LDA gives Ba2ScTiO6 in Fm-3m a volume per atom of 13 Å³/atom.
AM05 predicts that 2H-SiGe (at 1 gigapascals) has a volume per atom of 21 Å³/atom.
HSE12s+SOC gives Lu4NO3 in Pm-3m, cubic a calculated electronic band gap of 0.0 eV.
r²SCAN gives ScAl3N4 in R3m, rhombohedral ((0001) plane strained biaxially by +1.5%, remaining dimensions unchanged) a strain energy per atom of 7.163 meV per atom and a mean in-plane stress σ∥ (positive = tensile) of 6.510 GPa.
r²SCAN predicts that Ti2Sn2Te3SSe4 in P1, triclinic has a direction-averaged hole mass mh (harmonic mean) of 0.657 m_e, a largest normal-mode wavenumber at the simulation cell's Brillouin-zone center of 403.8 cm⁻¹ and an alloy formation enthalpy from the C2 parent compounds TiSnS2Se2 and TiSnTe2Se2 of 3.734 meV per atom.
GGA-PBEsol predicts that VCrRu2 in P4/mmm, tetragonal has a N(E) within ~0.4 eV of EF of 1.229 states/eV per atom, a spin polarisation of the electronic states near the Fermi level of 44.44 %, a largest normal-mode wavenumber at the simulation cell's Brillouin-zone center of 270.2 cm⁻¹ and a highest spin moment of any atom of 2.080 μB.
GGA-PBEsol predicts that In2SbGaAlAs5 in Cm, monoclinic (remark: doubtful: the cell and its end members may not have kept one structure) has an alloy formation enthalpy from the Cm parent compounds In3GaAlAs5 and Sb3GaAlAs5 of 68.94 meV per atom.
r2SCAN-L predicts that Cs2AgRhF6 in Fm-3m, cubic (remark: doubtful) has a direction-averaged hole mass mh (harmonic mean) of 7.130 m_e.
r2SCAN-L gives TiAg2In in Fm-3m, cubic a N(E) within ~0.2 eV of EF of 0.608 states/eV per atom and an average electron speed at the Fermi level of 3.655 10⁵ m/s.
MS2 predicts that BaCaAlAu2 in I-4m2 (on the lattice of BaCaMgAu2) has a N(E) within ~0.2 eV of EF of 0.605 states/eV per atom.
SevenNet-0 (machine-learned potential) predicts that CoPt in P4/nmm, tetragonal (remark: without LO-TO splitting) has a maximum zone-center phonon frequency (no LO-TO splitting) of 197 cm⁻¹.
PET-MAD-S 1.6 (machine-learned potential) predicts that PbMg3Se2Te2 in Amm2 has a lowest ω_opt(Γ) (< 0 if imaginary) of 27.94 cm⁻¹.
CAM-B3LYP gives bismuth sulfide in P2_1/m, monoclinic a calculated minimum vertical band gap of 4.349 eV. Measurements on Bi2S3 (Pnma) find a smallest direct gap of 1.7 eV (electrodeposited film).
r²SCAN predicts that ZrSiNbN3 in P3m1, trigonal has a N(E) within ~0.2 eV of EF of 0.270 states/eV per atom.
optB88-vdW gives LuSeO3F in P2_1/m, monoclinic (lattice parameters set to InSeO3F values) a calculated minimum vertical band gap of 3.938 eV.
r2SCAN+rVV10 predicts that Mg2MnHf3Ir6 in Immm has a formation energy from the elements of -0.9 eV per atom.
HSE predicts that SrAlO3 in Pm-3m, cubic (shear strain of +3% between the [110] and [001] directions) has a N(E) within ~0.2 eV of EF of 0.469 states/eV per atom, a strain energy per atom of 2.490 meV per atom and a shearing stress (τ) of 2.519 GPa.
GGA-PBEsol predicts that AlZr2Ti in P4/mmm (on the lattice of MgZr2Ti) has a phonon-induced electrical resistivity parallel to the basal plane at 300 K of 65.59 micro-ohm cm, a phonon-limited resistivity along the c axis at 300 K of 82.17 micro-ohm cm, an electron-phonon coupling constant λ of 0.981 and a mean free path le of conduction electrons at 300 K of 2.026 nm.
r²SCAN predicts that TaVMoRu in P4mm, tetragonal has a length of lattice vector a of 3.109 Å, a unit cell dimension c of 6.227 Å, a theoretical density of 11.83 g cm⁻³ and a mean nearest-neighbor separation of 2.663 Å.
HSE predicts that HfSnS2Te2 in P3m1, trigonal has a calculated electronic band gap of 0.0 eV.
r²SCAN predicts that Hg2SSe in R3m, rhombohedral has a lowest ω_opt(Γ) (< 0 if imaginary) of 19.12 cm⁻¹.
GGA-PBEsol predicts that ZrNi6Al in P4/mmm, tetragonal has a N(E) within ~0.2 eV of EF of 0.751 states/eV per atom, a GH of 88.96 GPa, an E_Hill of 232.1 GPa, a stiffness matrix element C11 of 279.7 GPa, a stiffness matrix element C12 of 148.9 GPa and a stiffness matrix element C13 of 165.7 GPa.
r2SCAN+SOC predicts that Hg3ZnSe2Te2 in R3m, rhombohedral has a volume per atom of 30 Å³/atom.
GGA-PBEsol predicts that CoIn in Pm-3m has a volume per atom of 14 Å³/atom.
r²SCAN gives Li2InGaTe4 in I-4, tetragonal (remark: without LO-TO splitting) a maximum zone-center phonon frequency (no LO-TO splitting) of 322 cm⁻¹.
GGA-PBEsol gives MgY2ScAs in P4/mmm, tetragonal a volume per atom of 29 Å³/atom.
LDA predicts that NaHClBr in Cm, monoclinic ((100) plane strained biaxially by +1.5%, remaining dimensions unchanged) has a calculated minimum vertical band gap of 4.149 eV.
GGA-PBEsol predicts that 27R-silicon carbide (+1% axial strain in the [0001] direction) has a volume per atom of 10 Å³/atom. When unstrained SiC (27-layer polytype, R3m) is measured, the volume is 10.34 Å³/atom (diffraction).
r²SCAN gives IrPd3In4 in P4/mmm, tetragonal a N(E) within ~0.2 eV of EF of 0.283 states/eV per atom.
r²SCAN gives Ir4Sb4Se3S in R3, rhombohedral (lattice parameters set to Ir4Bi4Se3S values) a lowest ω_opt(Γ) (< 0 if imaginary) of 97.99 cm⁻¹.
SevenNet-0 (machine-learned potential) predicts that TiCu2Si in F-43m, cubic (remark: without LO-TO splitting) has a maximum zone-center phonon frequency (no LO-TO splitting) of 239 cm⁻¹.
GGA-PBEsol predicts that BeZn3S2Se2 in Cmm2, orthorhombic (ε_biax = +0.5% in the (001) plane) has a strain energy per atom of 0.298 meV per atom and a mean in-plane stress σ∥ (positive = tensile) of 0.492 GPa.